| Formula | Symmetry | System | Method | Volume [Å³/atom] | experimental value |
|---|---|---|---|---|---|
| Sr2Pd2TeSeO12 | C2, no. 5 | - | HSE06 | 13.5 | - |
| In3Ga3Se4Te2 | Cm, no. 8 | - | rVV10 | 30.2 | - |
| Cu2CoI4 | Fmm2 | +1.5% biaxial strain in the (001) plane | r2SCAN | 31.2 | - |
| TiTa2Mo5 | I4/mmm | -0.8% uniaxial strain along [110] | PBEsol | 15.7 | - |
| AlB2-type HfB2 | - | uniaxial strain ε = +2% along [0001] | r2SCAN | 10.0 | unstrained HfB2 (P6/mmm): volume 9.90 Å³/atom (diffraction) |
| Lu2ZnNi2 | Immm | - | PBEsol | 16.8 | - |
| Ag4Sn2BiSb | F222, no. 22 | - | PBEsol | 23.3 | - |
| LaCuGa3 | I4mm, no. 107 | uniaxial strain ε = -1% along [110] | WC | 18.7 | unstrained LaCuGa3 (I4mm): volume 19.17 Å³/atom (293 K, diffraction) |
| Sc4TaNbCo6 | I4/mmm, no. 139 | - | HSE12s | 16.3 | - |
| InBi4Se7 | P-3m1, no. 164 | under biaxial strain of +2% in the (0001) plane | r2SCAN+rVV10 | 28.8 | - |
| Al7PSb6 | I-4m2 | - | r2SCAN | 28.1 | - |
| TiSHCl | R3m, no. 160 | - | rev-vdW-DF2 | 14.5 | - |
| C10H6Br2AgI4N2 | P-1, no. 2 | at a pressure of 1 GPa | r2SCAN+D3(BJ) | 17.0 | - |
| V6Ru7 | R-3m, no. 166 | uniaxial strain ε = +0.75% along [0001] | r2SCAN | 13.4 | - |
| CaPd2GeSi | P4/nmm | - | r2SCAN+rVV10 | 18.0 | - |
| CuZnGaO3 | P3m1 | - | r2SCAN+D3(BJ) | 10.0 | - |
| Zn2GaMg | Pmma | -1% uniaxial strain along [001] | r2SCAN | 16.3 | - |
| Cd5Hg3Se6Te2 | R3m, no. 160 | - | Stillinger-Weber (force field) | 29.3 | - |
| Ca3Re2O7 | I4/mmm, no. 139 | - | OFR2 | 12.5 | - |
| InAl5P2As4 | P3m1, no. 156 | - | PET-OMAD-S (machine-learned potential) | 22.9 | - |
| Y8C2BiP3 | Amm2, no. 38 | - | PBEsol | 22.6 | - |
| ScPt5In2 | I4/mmm, no. 139 | under biaxial strain of -1.5% in the (001) plane | PET-OMAD-S (machine-learned potential) | 16.2 | - |
| NTe | Cmcm, no. 63 | - | r2SCAN+D3(BJ) | 18.6 | - |
| SnS | Imm2, no. 44 | uniaxial strain ε = +1% along [001] | optB88-vdW | 25.8 | unstrained SnS (Pnma): volume 24.54 Å³/atom (diffraction) |